DFT results

compound	symmetry	system	method	result	measured
sodium bismuth sulfide	R$\bar{3}$m, No. 166	at 4.5 GPa	PBE+D3	elastic constant C33 78.64 GPa; elastic constant C44 43.36 GPa	-
tetragonal germanium dioxide	-	-	r²SCAN+D3(BJ)-ATM	elastic constant C33 591.4 GPa; elastic constant C44 160.5 GPa; Poisson's ratio (Hill average) 0.255; longitudinal speed of sound in a polycrystal 8.542 km/s; transverse speed of sound in a polycrystal 4.896 km/s; elastic Debye temperature 771.2 K	C33 599.4 GPa (rutile structure, 298 K), C44 161.5 GPa (single crystal, ultrasonics), Poisson's ratio 0.26 (tetragonal, isotropic average), longitudinal speed of sound 8.56 km/s (rutile, 298 K), transverse speed of sound 4.85 km/s (rutile, polycrystal), Debye temperature 870 K (tetragonal)
1T-platinum diselenide	-	-	PBE+D3(BJ)	elastic constant C33 61.69 GPa; elastic constant C44 45.08 GPa	PtSe2 (layered, P-3m1): C33 31.8 GPa (film, low-frequency Raman and coherent phonon spectroscopy)
ordered SnSe$_{0.5}$S$_{1.5}$	R$\bar{3}$m, No. 166	-	DFT-PBEsol	elastic constant C33 86.44 GPa; elastic constant C44 24.26 GPa; Poisson's ratio (Hill average) 0.235; longitudinal speed of sound in a polycrystal 3.937 km/s; transverse speed of sound in a polycrystal 2.317 km/s; elastic Debye temperature 265.2 K	-
TaMoS$_4$	P$\bar{6}$m2, No. 187	-	PBE+D3(BJ)	elastic constant C33 68.45 GPa; elastic constant C44 13.62 GPa	-
InRuSn4	I4/mcm	-	DFT-r2SCAN	elastic constant C33 127.7 GPa; elastic constant C44 5.42 GPa	-
HgZn3Te4	P3m1	-	DFT-PBE	elastic constant C33 82.33 GPa; elastic constant C44 15.26 GPa; Poisson's ratio (Hill average) 0.300; longitudinal speed of sound in a polycrystal 3.279 km/s; transverse speed of sound in a polycrystal 1.751 km/s; elastic Debye temperature 184.8 K	-
wurtzite magnesium selenide	P6$_3$mc, No. 186	-	DFT-PBE	elastic constant C33 69.24 GPa; elastic constant C44 14.69 GPa; Poisson's ratio (Hill average) 0.344; longitudinal speed of sound in a polycrystal 4.567 km/s; transverse speed of sound in a polycrystal 2.230 km/s; elastic Debye temperature 248.9 K	-